Computed values

Zr3Hf in Pm-3m by PET-OMAD-S (machine-learned potential) -> bulk modulus B_0 89 GPa
B4Sb3P in P-43m by PET-OMAD-S (machine-learned potential) -> bulk modulus B_0 115 GPa
3C-SiC in F-43m, at 2 GPa by DFT (PBE) -> bulk modulus B_0 220 GPa; vs lab value: SiC (β (cubic), F-43m) at ambient pressure: bulk modulus 224 GPa
HfTi2N3 in I4/mmm by PET-OMAD-S (machine-learned potential) -> bulk modulus B_0 249 GPa
BaS3 in P-42_1m, ε_biax = -3% in the (110) plane by DFT (PBEsol) -> bulk modulus B_0 51 GPa
SrZn2As2 in P-3m1 by PET-OMAD-S (machine-learned potential) -> bulk modulus B_0 58 GPa
AlB2-type LuB2 by DFT (PBEsol) -> bulk modulus B_0 188 GPa
O3-NaCoO2 in R-3m by PET-OMAD-S (machine-learned potential) -> bulk modulus B_0 152 GPa
TaRhAl2 in P4/mmm by PET-OMat-S (machine-learned potential) -> bulk modulus B_0 169 GPa
ordered Zn0.5Cd0.5Te in P-4m2 by DFT (PBEsol) -> bulk modulus B_0 46 GPa
ZrPtGe in F-43m by DFT-LDA -> bulk modulus B_0 168 GPa
CsCl-type RbI in Pm-3m by DFT (PBEsol) -> bulk modulus B_0 14 GPa; vs lab value: bulk modulus 10.1 GPa (CsCl structure, high-pressure phase, equation-of-state fit extrapolated to zero pressure, high-pressure X-ray diffraction)
ordered LiI0.75Br0.25 in Pm-3m by DFT-LDA -> bulk modulus B_0 27 GPa
PdPtGe in I-4m2 by r2SCAN meta-GGA -> bulk modulus B_0 175 GPa
VW3 in Fm-3m by PET-OMAD-S (machine-learned potential) -> bulk modulus B_0 266 GPa
CsAu3S2 in P-3m1 by DFT (PBEsol) -> bulk modulus B_0 12 GPa
zinc-blende ZnSe in F-43m, under 1 GPa by PET-OMAD-S (machine-learned potential) -> bulk modulus B_0 67 GPa; vs lab value: ZnSe (zincblende, F-43m) at ambient pressure: bulk modulus 62.4 GPa
ordered Ga0.5Al0.5P0.5Sb0.5 in Pmm2 by PET-OMat-S (machine-learned potential) -> bulk modulus B_0 59 GPa
Mg3ZnO4 in P4/mmm, -0.8% biaxial strain in the (001) plane by DFT (PBEsol) -> bulk modulus B_0 172 GPa
VTa2C3 in P-3m1 by PET-OMat-S (machine-learned potential) -> bulk modulus B_0 298 GPa
rock-salt BaS, ε_biax = -0.5% in the (001) plane by DFT (PBEsol) -> bulk modulus B_0 48 GPa; vs lab value: BaS (Fm-3m): bulk modulus 55.1 GPa (powder, isothermal, pressure derivative assumed 5.5, static compression)
AlB2-type ZrB2 in P6/mmm by PET-OMAD-S (machine-learned potential) -> bulk modulus B_0 221 GPa; vs lab value: bulk modulus 218 GPa
B2 CoAl in Pm-3m, under 6 GPa by DFT (PBEsol) -> bulk modulus B_0 220 GPa; vs lab value: CoAl (Pm-3m) at ambient pressure: bulk modulus 162 GPa
Sr5Pb3 in I4/mmm by DFT (PBEsol) -> bulk modulus B_0 25 GPa